DFT results

[HSE03] ZrPt3S8 (space group P-3m1, No. 164): theoretical band gap = 0.61 eV
[OFR2] ordered Mg0.5Zn0.5Te (space group Pmc21, No. 26): theoretical band gap = 1.92 eV
[vdW-DF-C09] Y6ZnGeN8 (space group P-42m, No. 111): theoretical band gap = 0.35 eV
[DD-RSH-CAM] KLiSnS2 (space group C2/m, No. 12), at 2 GPa: theoretical band gap = 3.11 eV
[r²SCAN+rVV10+SOC] FeC2N2S2 (space group C2/m, No. 12) (remark: not the ground state): theoretical band gap = 0.30 eV; vs experiment: band gap = 3.2 eV (powder, diffuse reflectance)
[TPSSh] ordered InP0.5As0.5 (space group C2/m, No. 12): theoretical band gap = 0.80 eV
[HSEsol] epsilon-tantalum mononitride (space group P-62m, No. 189): theoretical band gap = 0.00 eV; vs experiment: band gap = 0 eV (ε, hexagonal, a metal, no gap)
[SCAN+rVV10] InGeGaTe3 (space group I4mm, No. 107): theoretical band gap = 0.00 eV
[HSE06 hybrid DFT] AgAsSe (space group Pnma, No. 62): theoretical band gap = 0.00 eV
[HSE06 hybrid DFT] ordered TlAl0.5Ga0.5S2 (space group I-42m, No. 121): theoretical band gap = 0.00 eV
[r2SCAN meta-GGA] BaSrHf3Se8 (space group Cm, No. 8), in the BaSrHf3S8 lattice: theoretical band gap = 1.29 eV
[AM05] InGaBAs3 (space group Cm): theoretical band gap = 0.23 eV